DFT results

NaLuAs2O7 (space group C2)
functional: r²SCAN
remark: without LO-TO splitting
highest zone-center phonon frequency: 916 cm⁻¹

Cs2PdF6 (space group P-3m1), under 20 GPa
functional: r²SCAN
volume: 14 Å³ per atom
observed: Cs2PdF6 (Fm-3m) at ambient pressure: volume = 20.25 Å³/atom (diffraction)